Computed values

We ran MACE-MPA-0 (machine-learned potential) on trigonal Li-Cu-Sn compound LiCuSn2 (P-3m1) and found that its formation energy from the elements is -0.1 eV/atom. In the lab, BiCe2O2 (I4/mmm) shows a volume of 22.35 Å³/atom (diffraction). We ran DFT (PBE) on anti-ThCr2Si2-type BiCe2O2 and found that its volume per atom is 21 Å³ per atom. When the (11-20) surface of Al2CS (R-3m) (4.8 Å film) is calculated with DFT (PBE), the surface energy γ is 1.6 J/m². We ran PBE+D3 on hexagonal Na-In compound NaIn2 (P6/mmm) (remark: doubtful: it includes the strain energy of another functional's geometry) and found that its formation energy from the elements is -0.2 eV/atom. We ran r2SCAN+rVV10 on a (010)-oriented MnP-type PtSi surface (d_slab = 3.6 Å) (remark: doubtful: it includes the strain energy of another functional's geometry) and found that its surface energy γ is 1.5 J/m². We ran PET-OMAD-S (machine-learned potential) on monoclinic SnGeSi (C2/m) and found that its formation energy from the elements is 0.1 eV/atom. When a two-dimensional structure of hexagonal Al2SeS (P63mc) (3 monolayers) is calculated with PBE+D3(BJ), the average electron effective mass is 0.50 mₑ. We ran DFT (PBE) on a (11-20)-oriented trigonal Si2CGe surface (P3m1) (d_slab = 3.5 Å) and found that its conduction band minimum below the vacuum level is 4.2 eV. In experiments on AlSb (F-43m), the smallest direct gap is 2.22 eV (single crystal, 300 K, p-type, electroreflectance). When the (110) surface of AlSb (F-43m) (4.4 Å film) is calculated with HSE06@PBE, the calculated direct gap E_g,dir is 2.136 eV. We ran RPBE on the (010) surface of orthorhombic ZrTiSi2 (zirconium titanium silicide) (Pmc21) (d_slab = 10.4 Å) and found that its near-Fermi-level density of states (DOS, window half-width ≈ 0.2 eV) is 0.735 states/eV per atom. When the (11-20) surface of trigonal MgCdS2 (magnesium cadmium sulfide) (P3m1) (d_slab = 4.1 Å) is calculated with PBE0@PBE, the VBM depth below vacuum is 7.5 eV. We ran r2SCAN+rVV10 on a (10-10)-oriented hexagonal Fe-Pd compound FePd surface (P63/mmc) (d_slab = 9.3 Å) and found that its net magnetic moment μ is 1.7 μB per atom.